monoclinic CuZr₂ (C2/m) | PET-OMat-S (machine-learned potential) | volume 19 Å³/atom; vs experimental value: CuZr2 (I4/mmm): volume 19.33 Å³/atom (diffraction)
L10 NiCu (110) (P4/mmm), 14.0 Å thin film | LDA (remark: doubtful: it includes the strain energy of another functional's geometry) | surface energy 2.5 J/m2
Sc2BiFeO6 (R3), neutral Bi-on-Sc antisite (site 1 of 2), 40-atom cell | PBE | net spin moment of the cell 20 μB | largest spin moment on one atom 3.941 μB
hexagonal Hf₂N₂S (P6₃/mmc) | PBE | calculated widest gap near the Fermi level 0.903 eV | calculated gap between filled and empty levels 0.903 eV
Sb2SeTe2 (R3m), neutral Te vacancy (3-fold site), 35-atom cell | HSE06@PBE | calculated gap between filled and empty levels 0.155 eV
rhombohedral Y₂InAlO₆ (R3) | LDA (remark: doubtful) | hole mass (harmonic mean over directions) 2.102 m_e
L12 AgPt₃, Zn_Ag, 1 of 8 replaced | PBE | density of states within about 0.4 eV of the Fermi level 0.875 states/eV per atom
orthorhombic ordered Sn₀.₅Si₀.₅O₂ (010) (Cmmm), 6.4 Å thin film | PBE+D3 | calculated smallest direct gap 1.316 eV
NiAs-type ZrTe (P63/mmc), Pb substituting for Zr, 1 in 18 | PBEsol | lattice constant a 3.734 Å | lattice constant c 7.882 Å | mean distance from the doped site to its 6 nearest neighbours 3.069 Å | change in volume per atom 2.266 %
trigonal ordered Hf₀.₅Ti₀.₅N (101̄0) (P3̄m1), 8.0 Å thin film | PBE | density of states at the Fermi level 0.414 states/eV per atom
orthorhombic BiPO₄ (001) (Cmcm), 10.8 Å thin film | r²SCAN | ionization energy 7.5 eV
rhombohedral ordered AlP₀.₅Sb₀.₅ (112̄0) (R3m), 8.2 Å thin film | SCAN | electron affinity 4.3 eV
wurtzite AlSb | rSCAN | volume 30 Å³/atom; vs experimental value: AlSb (F-43m): volume 28.86 Å³/atom (diffraction)
orthorhombic FePtPdNi (Pmmm), Co_Pt, doped with 25% cobalt | LDA | density of states within about 0.4 eV of the Fermi level 0.976 states/eV per atom | spin polarisation near the Fermi level -45.96 % | net spin moment of the cell 19.02 μB | largest spin moment on one atom 2.982 μB
ordered As₂Se₁.₅S₁.₅, ultrathin sheet | PBE (remark: doubtful) | electron affinity 3.8 eV
ReSTe (F-43m), (001) surface, 10.2 Å film | HSE06 (remark: doubtful: the k-mesh, or the interpolation on it, may be too coarse) | work function 4.7 eV
trigonal W₂Mo₂S₃Se₅ (P3m1) | rVV10 | calculated widest gap near the Fermi level 0.646 eV | calculated gap between filled and empty levels 0.646 eV
YB12 (Fm-3m), (001) surface, 3.7 Å film | PBEsol | surface energy 3.8 J/m2
rhombohedral GaAlPSb (R3m) | PBE | shear modulus (Hill average) 36.98 GPa | Young's modulus (Hill average) 92.17 GPa | elastic constant C11 116.4 GPa | elastic constant C12 35.45 GPa | elastic constant C13 28.66 GPa
Mo3Co3Ge2Si2 (Pm) | PET-OMat-S (machine-learned potential) | energy of formation -0.2 eV/atom
rhombohedral Ag₃Au₂CuSn₆ (R3̄) | PBEsol | density of states within about 0.4 eV of the Fermi level 0.360 states/eV per atom
monoclinic Sb₂Se₂Te (Cm) | LDA | volume 28 Å³/atom; vs experimental value: Sb2Se2Te (R3m): volume 28.79 Å³/atom (diffraction)
orthorhombic Si₂CGe (Pmn2₁), Ge_C⁰, 32-site supercell, all Δμ = 0 relative to the elemental phases | PBE | defect formation energy 0.6 eV
rucklidgeite (PbBi₂Te₄), ultrathin sheet, 2-layer slab | optB88-vdW | cleavage energy 0.4 J/m2